Simulation summary

DFT (LDA) run on Si4CGe3 [Amm2], Bi substituting for Si (next to 2 C), 1 in 16 finished: D(E) averaged from about 0.4 eV below to about 0.4 eV above EF = 0.147 states/eV per atom
WC run on θ-CuGa₂, biaxially strained by -0.75% in the (001) plane finished: D(E) averaged from about 0.4 eV below to about 0.4 eV above EF = 0.268 states/eV per atom
DFT (PBE) run on orthorhombic Mg₂Cd [Cmcm], Pb dopant on a Mg site (next to 6 Cd and 6 Mg), substituted fraction x = 1/24 (remark: doubtful) finished: D(E) averaged from about 0.4 eV below to about 0.4 eV above EF = 0.333 states/eV per atom
DFT (PBEsol) run on Ti2Nb2C3N [I4/mmm] finished: D(E) averaged from about 0.4 eV below to about 0.4 eV above EF = 0.331 states/eV per atom, mixing enthalpy with respect to P4/mmm TiNbN₂ and P4/mmm TiNbC₂ = -6.407 meV/atom
MS2 run on hexagonal NbSSe [P-6m2] (remark: doubtful) finished: D(E) averaged from about 0.4 eV below to about 0.4 eV above EF = 0.680 states/eV per atom
DFT (PBEsol) run on trigonal In₂NAs [P3m1], S dopant on a N site, substituted fraction x = 1/9 finished: D(E) averaged from about 0.4 eV below to about 0.4 eV above EF = 0.166 states/eV per atom
DFT (LDA) run on tetragonal CsMn₂P₂ [I4/mmm] finished: D(E) averaged from about 0.4 eV below to about 0.4 eV above EF = 0.688 states/eV per atom, spin polarization near the Fermi level = -59.47 %, largest atomic spin magnetic moment = 2.035 μB; vs expt.: ordered moment 2.94 μB (for Mn, at 3.5 K, by neutron diffraction, on a powder)
DFT (LDA) run on WB [C2/c], neutral B interstitial, 32-atom cell finished: D(E) averaged from about 0.4 eV below to about 0.4 eV above EF = 0.309 states/eV per atom
r2SCAN+rVV10 run on cubic AuSn₂ [Fm-3m], neutral Sn vacancy, 24-site supercell finished: D(E) averaged from about 0.4 eV below to about 0.4 eV above EF = 0.419 states/eV per atom
DFT (LDA) run on trigonal GeSiCSn [P3m1], Sb dopant on a Sn site, substituted fraction x = 1/9 finished: D(E) averaged from about 0.4 eV below to about 0.4 eV above EF = 0.130 states/eV per atom
WC run on monoclinic ordered Ta₀.₅Nb₀.₅Al₃ [C2/m] finished: D(E) averaged from about 0.4 eV below to about 0.4 eV above EF = 0.167 states/eV per atom
DFT (PBEsol) run on Pd2AuAg [P2/m], Zn substituting for Pd (next to 2 Ag, 4 Au and 6 Pd), 1 in 16 finished: D(E) averaged from about 0.4 eV below to about 0.4 eV above EF = 0.516 states/eV per atom
rev-vdW-DF2 run on monoclinic ordered W₀.₇₅Mo₀.₂₅Si₂ [P2/m], neutral W-on-Si antisite (site 3 of 4), 24-site supercell finished: D(E) averaged from about 0.4 eV below to about 0.4 eV above EF = 0.330 states/eV per atom
DFT (LDA) run on tetragonal LaNdB₈C₄ [I4/mmm] (remark: not the ground state) finished: D(E) averaged from about 0.4 eV below to about 0.4 eV above EF = 0.712 states/eV per atom, spin polarization near the Fermi level = 61.86 %, largest atomic spin magnetic moment = 3.100 μB, mixing enthalpy with respect to P4/mmm LaB₄C₂ and P4/mmm NdB₄C₂ = -0.356 meV/atom
DFT (PBE) run on rhombohedral SnZnSeTe [R3m], In dopant on a Sn site, substituted fraction x = 1/7 finished: D(E) averaged from about 0.4 eV below to about 0.4 eV above EF = 0.245 states/eV per atom
DFT (LDA) run on trigonal Ga₃NAs₂ [P3m1], Se dopant on an As site (site 1 of 2), substituted fraction x = 1/8 finished: D(E) averaged from about 0.4 eV below to about 0.4 eV above EF = 0.101 states/eV per atom
r2SCAN+SOC run on trigonal VSiC₂ [P3m1], B dopant on a Si site (site 2 of 2), substituted fraction x = 1/8 (remark: doubtful: the average over energy may be far from the value at the Fermi level itself, and can even change the other way) finished: D(E) averaged from about 0.4 eV below to about 0.4 eV above EF = 0.358 states/eV per atom
optB88-vdW run on monoclinic niobium ditelluride, Ta dopant on a Nb site (site 1 of 2), substituted fraction x = 1/9 finished: D(E) averaged from about 0.4 eV below to about 0.4 eV above EF = 0.435 states/eV per atom
SCAN run on A15 triniobium aluminide [Pm-3n] finished: D(E) averaged from about 0.4 eV below to about 0.4 eV above EF = 1.197 states/eV per atom
DFT (PBE) run on orthorhombic TaIrO₄ [Pmn2₁], vanadium dopant on a Ta site, substituted fraction x = 1/4 (remark: doubtful: the run may have ended in a false, metastable or unconverged electronic or spin state) finished: D(E) averaged from about 0.4 eV below to about 0.4 eV above EF = 0.487 states/eV per atom, net magnetic moment of the simulation cell (spin only) = 0.008 μB, largest atomic spin magnetic moment = 0.001 μB
rev-vdW-DF2 run on monoclinic ordered Hf₀.₂₅Ti₀.₇₅Si [Pm] finished: D(E) averaged from about 0.4 eV below to about 0.4 eV above EF = 0.376 states/eV per atom
optB86b-vdW run on Ta5NbC6 [P2/m] finished: D(E) averaged from about 0.4 eV below to about 0.4 eV above EF = 0.318 states/eV per atom
PBE+D3(BJ) run on tetragonal ordered Ba₀.₁Sr₀.₁Ca₀.₈ [P4/m], neutral interstitial Ca, 30-site supercell finished: D(E) averaged from about 0.4 eV below to about 0.4 eV above EF = 1.195 states/eV per atom
DFT (r2SCAN) run on LaFe4P12 [Im-3], neutral P vacancy, 34-atom cell finished: D(E) averaged from about 0.4 eV below to about 0.4 eV above EF = 0.183 states/eV per atom
DFT (PBEsol) run on monoclinic Ta₅NbN₆ [Pm], Sb dopant on a Ta site (site 1 of 5), substituted fraction x = 1/10 finished: D(E) averaged from about 0.4 eV below to about 0.4 eV above EF = 0.153 states/eV per atom
rev-vdW-DF2 run on hexagonal TaMoSe₄ [P-6m2], Sb dopant on a Ta site, substituted fraction x = 1/4 finished: D(E) averaged from about 0.4 eV below to about 0.4 eV above EF = 0.263 states/eV per atom
DFT (r2SCAN) run on trigonal PtSeTe [P3m1], Sb dopant on a Te site, 25% Sb substitution finished: D(E) averaged from about 0.4 eV below to about 0.4 eV above EF = 0.234 states/eV per atom
DFT (LDA) run on hexagonal ZrSSe [P6₃mc], P dopant on a S site, substituted fraction x = 1/8 (remark: doubtful) finished: D(E) averaged from about 0.4 eV below to about 0.4 eV above EF = 0.364 states/eV per atom
DFT (PBEsol) run on Nb2CN [Imma], neutral N-on-C antisite (site 2 of 2), 32-atom cell finished: D(E) averaged from about 0.4 eV below to about 0.4 eV above EF = 0.382 states/eV per atom
WC run on IrPdSi2 [Pmn21], Zn substituting for Pd, 25% Zn finished: D(E) averaged from about 0.4 eV below to about 0.4 eV above EF = 0.280 states/eV per atom
DFT (PBEsol) run on trigonal WMoCSi [P3m1] finished: D(E) averaged from about 0.4 eV below to about 0.4 eV above EF = 0.448 states/eV per atom
DFT (r2SCAN) run on monoclinic NbWTi₂O₈ [Cm] finished: D(E) averaged from about 0.4 eV below to about 0.4 eV above EF = 0.148 states/eV per atom